Computed values

## Cd$_{2}$Sn$_{2}$PSb$_{3}$ in C2, Pb replacing Sn, 1 of 8 replaced
HSE06 results
theoretical ε(lowest unoccupied) − ε(highest occupied): 0.150 eV

## Al$_{2}$GeSe in I-42d, P replacing Se, 1 of 10 replaced
MACE-MPA-0 (machine-learned potential) results
ΔE$_{sub}$: 0.0 eV

## Ta$_{3}$W in P4/mmm, neutral Ta monovacancy (next to 4 Ta and 4 W), calculated in a cell of 32 atoms
HSE06 results
remark: doubtful: the average over energy may be far from the value at the Fermi level itself, and can even change the other way
average DOS within approximately ±0.4 eV of the Fermi level: 0.802 states/eV per atom

## AgNCO in P2$_{1}$/m, P replacing O, 1 of 8 replaced
LDA results
total magnetization of the cell: 0.994 μ_B
largest on-site spin moment: 0.380 μ_B

## SiAsS in P-1, sheet, 1 layer
rev-vdW-DF2 results
E$_{form}$: -0.3 eV/atom

## ε-tricobalt nitride, As replacing N, doped with 25% arsenic
PBEsol+DMFT results
long-time d-shell moment in the paramagnet (maximum over sites): 0.821 μ_B
highest instantaneous on-site magnetic moment of the d electrons: 1.628 μ_B

## HfZrSbAs in P-3m1
PBEsol results
lowest zone-centre optic mode frequency (negative when imaginary): 84.70 cm^-1

## Cs$_{3}$RbAg$_{2}$P$_{2}$ in Pm
HSE06 results
theoretical max. energy gap near E$_{F}$: 1.613 eV
theoretical ε(lowest unoccupied) − ε(highest occupied): 1.613 eV

## HfZr$_{4}$CN$_{4}$ in Imm2
HSE06 results
theoretical band gap E$_{g}$: 0.0 eV

## Hf$_{6}$MoAl (100) surface in I4/mmm, 11.3 Å thick film
r2SCAN results
average DOS within approximately ±0.2 eV of the Fermi level: 0.843 states/eV per atom

## SnZnSeTe in P6$_{3}$mc
r2SCAN+rVV10 results
harmonic mean of the directional hole effective masses: 0.250 m0

## Mg$_{6}$In$_{2}$N in P4/mmm, neutral N monovacancy, 36-atom cell, μ$_{i}$ = μ$_{i}$(pure element)
LDA results
remark: doubtful: it includes the strain energy of another functional's geometry
formation energy: 2.6 eV

## MgYCu in P-62m, Lu substituting for Y, 11.1% Lu
OFR2 results
average DOS within approximately ±0.4 eV of the Fermi level: 0.834 states/eV per atom

## CaNiSb2 in P4/nmm, (100) surface, 4.3 Å film
r2SCAN results
E$_{surf}$: 0.6 J m⁻²

## B2 IrAl in Pm-3m, Ni substituting for Ir, 1 in 16
PBEsol results
remark: doubtful
average DOS within approximately ±0.4 eV of the Fermi level: 0.295 states/eV per atom

## HfZrMo2O10 in P-1
WC results
remark: doubtful: it includes the strain energy of another functional's geometry
ΔH$_{mix}$ relative to ZrMoO$_{5}$ (C2/c) and HfMoO$_{5}$ (C2/c): -0.237 meV/atom

## Co$_{2}$Ni$_{2}$InSb in P-6m2, neutral In monovacancy, 36-atom cell, μ$_{i}$ = μ$_{i}$(pure element)
r2SCAN results
remark: not the ground state; doubtful
formation energy: 0.1 eV

## Pb$_{3}$O$_{4}$ (red lead) in Pbam
r2SCAN results
cell volume per atom: 17 Å³ per atom
observed: Pb3O4 (P42/mbc): volume = 18.20 Å³/atom (293 K, diffraction)

## Ni$_{5}$Ga$_{2}$Sb in I4/mmm
PBEsol results
VRH shear modulus G: 65.04 GPa
VRH-averaged elastic modulus E: 174.4 GPa
elastic modulus C$_{11}$: 261.8 GPa
elastic modulus C$_{12}$: 122.7 GPa
elastic modulus C$_{13}$: 160.3 GPa
elastic modulus C$_{33}$: 230.8 GPa

## Cd2SnGeP2As2 in C2
r2SCAN results
transverse acoustic velocity v$_{T}$ in polycrystalline form: 2.465 km/s
elastic Debye temperature θ$_{D}$: 278.6 K

## A15 Ti$_{3}$Au, vanadium replacing Au, 1 of 8 replaced
r2SCAN results
a: 5.082 Å
average of the 12 shortest interatomic distances from the doping site: 2.797 Å
change in cell volume per atom: -0.142 %

## Mg$_{6}$ZnIn$_{2}$ in P-62m, neutral In antisite on the Mg site (13-fold site), 27-atom cell, μ$_{i}$ = μ$_{i}$(pure element)
r2SCAN+D3(BJ) results
formation energy: 0.3 eV

## MgScNi$_{4}$ in F-43m, Mn replacing Ni, 1 of 16 replaced
PBEsol+DMFT results
long-time d-shell moment in the paramagnet (maximum over sites): 3.114 μ_B
highest instantaneous on-site magnetic moment of the d electrons: 3.359 μ_B

## Ca$_{4}$Zn$_{3}$In (100) surface in I4/mmm, 5.2 Å thick film
LDA results
theoretical band gap E$_{g}$: 0.0 eV